Simulation summary

| crystal | space group | case | experimental value | functional | remark | result |
|---|---|---|---|---|---|---|
| α-MoSi2 | I4/mmm | - | volume = 13.42 Å³/atom (diffraction) | PBEsol | - | V/N 13.3 A^3/atom |
| Pd1 Pt1 Se4 | P2/m | - | - | PET-MAD-S 1.6 (machine-learned potential) | doubtful: it relaxed to a cell whose proportions differ from the given one's by over 8% | G_H 19.55 GPa; polycrystalline Young's modulus (Hill) 48.03 GPa |
| MoSe2 | - | sheet, two layers, turned 180°, Se over a hollow | - | PBE+D3(BJ) | - | interlayer binding energy of the bilayer 0.492 J/m^2 |
| VSiC2 | P63mc | - | - | vdW-DF-cx | doubtful: it includes the strain energy of another functional's geometry | E_form 0.09 eV per atom |
| SrMgF4 | P4/mmm | - | - | PBEsol | - | average electron effective mass 0.52 m₀ |
| AlGaPAs | R3m | - | - | PBE | - | V/N 22.2 A^3/atom |
| ZrSnS4 | C2/m | - | - | PBE+D3(BJ) | - | calculated band gap E_g 0.00 eV |
| Ti4Si2PbGe | Pmmm | 1 + 1 superlattice | - | PBEsol | doubtful: the cell's symmetry or starting geometry may have kept it from a lower structure | average DOS within approximately ±0.4 eV of the Fermi level 0.739 states/eV per atom |
| Co1 Ge1 Ni1 Si1 | Pm | superlattice, 1/1 stacking | - | PBE | - | calculated band gap E_g 0.00 eV |
| Bi2 Ge1 Se1 Te3 | - | freestanding sheet, bilayer, 180° twist, Se on top of Bi | - | r2SCAN+rVV10 | doubtful | ionisation energy 4.13 eV |
| ordered KCl0.5I0.5 | R-3m | - | - | r2SCAN | - | calculated band gap E_g 4.61 eV |
| In1 Se1 | - | freestanding sheet, bilayer, 0° twist, Se atop Se | - | HSE06@PBE | - | electron affinity (EA) 4.30 eV |
| ordered Mg0.5Zn0.5Se | Pca21 | superlattice, 2/2 stacking | - | PBEsol | - | average distance between Mg and its 4 nearest neighbours 2.567 Å |
| Bi1 Sb1 Se1 Te2 | - | freestanding sheet, bilayer, 180° twist, Te on top of Sb | - | optB86b-vdW | doubtful | electron affinity (EA) 4.56 eV |
| Ba4BiSb | I4mm | 1 + 1 superlattice | - | WC | - | average DOS within approximately ±0.4 eV of the Fermi level 0.684 states/eV per atom; G_H 16.23 GPa; polycrystalline Young's modulus (Hill) 40.95 GPa; largest normal-mode wavenumber at the simulation cell's Brillouin-zone center 104.4 1/cm; polycrystalline Poisson's ratio ν (Hill average) 0.261; aggregate compressional wave velocity V_P 2.932 km/s |
| ordered SnSTe0.5Se0.5 | P3m1 | superlattice, 2/2 stacking | - | PBE+D3(BJ) | - | V/N 25.2 A^3/atom |
| Li4 S4 Ti1 | I-42m | - | - | PET-OMAD-S (machine-learned potential) | - | E_form -1.33 eV per atom |
| ordered AlSb0.5As0.5 | P-4m2 | superlattice, 2/2 stacking | - | PET-OMAD-S (machine-learned potential) | - | bulk modulus B_0 58 GPa |
| ordered Y2Al0.5In0.5N3 | Pmmm | superlattice, 1/1 stacking | - | LDA | - | calculated band gap E_g 0.91 eV |
| AlGaP2 | P-4m2 | 1 + 1 superlattice | - | revPBE | - | V/N 21.5 A^3/atom |
| Ge1 Hg1 Se2 | - | freestanding sheet | - | r2SCAN | - | calculated band gap E_g 0.22 eV |
| ordered Al0.5In0.5GaNAs | Pmm2 | superlattice, 1/1 stacking | - | PBE | - | V/N 18.2 A^3/atom |
| Lu1 Sc1 | P-6m2 | - | - | PBE+U | - | V/N 26.9 A^3/atom |
| WS2 | - | sheet, two layers, turned 180°, S over S | - | r2SCAN | - | electron affinity (EA) 3.97 eV |